First-principles data

With DFT-PBEsol, we obtain for rhombohedral NiPtO3 (R-3) (remark: doubtful) a hole mass (harmonic mean over directions) of 2.091 m_e.
With DFT-PBEsol, we obtain for monoclinic Fe3CoPt2 (C2/m) a density of states within about 0.2 eV of the Fermi level of 0.955 states/eV per atom, a spin polarisation near the Fermi level of -39.88 %, a shear modulus (Hill average) of 87.46 GPa, a Young's modulus (Hill average) of 231.4 GPa, a largest spin moment on one atom of 2.772 μB and a Poisson's ratio (Hill average) of 0.323.
Calculations on orthorhombic Al4CO4 (Cmc21) (+1% axial strain in the [001] direction) with MACE-MPA-0 (machine-learned potential) yield a volume of 12.6 Å³ per atom. When unstrained Al4CO4 (Cmc21) is measured, the volume is 12.46 Å³/atom (diffraction).
With MACE-MPA-0 (machine-learned potential), we obtain for orthorhombic YLuAu2In4 (Amm2) a bulk modulus of 76 GPa.
With r²SCAN50, we obtain for trigonal Pb6SSe4Te (P3m1) ((0001)-plane biaxial strain: +2.4%) a computed smallest direct gap of 2.652 eV.
With hybrid DFT (HSE06), we obtain for tetragonal LaY3Ag2 (P4/mmm) (+3.6% axial strain in the [110] direction) a volume of 28.7 Å³ per atom.
Calculations on tetragonal PtTeO (P4/mmm) with hybrid DFT (HSE06) (remark: doubtful: it includes the strain energy of another functional's geometry) yield a formation energy of 0.11 eV per atom.
With PBEsol+D3(BJ), we obtain for CuInTe2 (I-42d) (-2% biaxial strain in the (001) plane) (remark: doubtful: the gap is so narrow that the bands may be crossed or inverted) a computed smallest direct gap of 0.138 eV. Experimentally, unstrained CuInTe2 (chalcopyrite, I-42d) has a band gap of 0.98 eV.
With SevenNet-l3i5 (machine-learned potential), we obtain for CaPdBN (P4/nmm) (remark: without LO-TO splitting) a highest zone-center phonon frequency of 1093 cm⁻¹.
With hybrid DFT (HSE06), we obtain for rhombohedral Bi2Te3 (R-3m) (pressure: 3 GPa) a computed band gap of 0.00 eV. Experiment gives Bi2Te3 (trigonal, R-3m) at ambient pressure a band gap of 0.13 eV.
With mTASK, we obtain for C5FeO5 (C2/c) (at 8 GPa) (remark: doubtful) a hole mass (harmonic mean over directions) of 5.549 m_e.
Calculations on RhNi7 (Fm-3m) with DFT (LDA) (remark: without LO-TO splitting) yield a highest zone-center phonon frequency of 328 cm⁻¹.
With rMS-RPBEl, we obtain for LuScSi (I4/mmm) (-1% biaxial strain in the (001) plane) a volume of 21.6 Å³ per atom.
With DFT (LDA), we obtain for orthorhombic MnFeGe (Pmmn) ((001)-plane biaxial strain: +0.8%) a volume of 12.2 Å³ per atom.
With hybrid DFT (HSE06), we obtain for trigonal Nb5Mo (P-3m1) a formation energy of -0.04 eV per atom.
With MS-PBEl, we obtain for tetragonal FeCu2Ga (P4/mmm) a net magnetic moment of 0.43 μB per atom.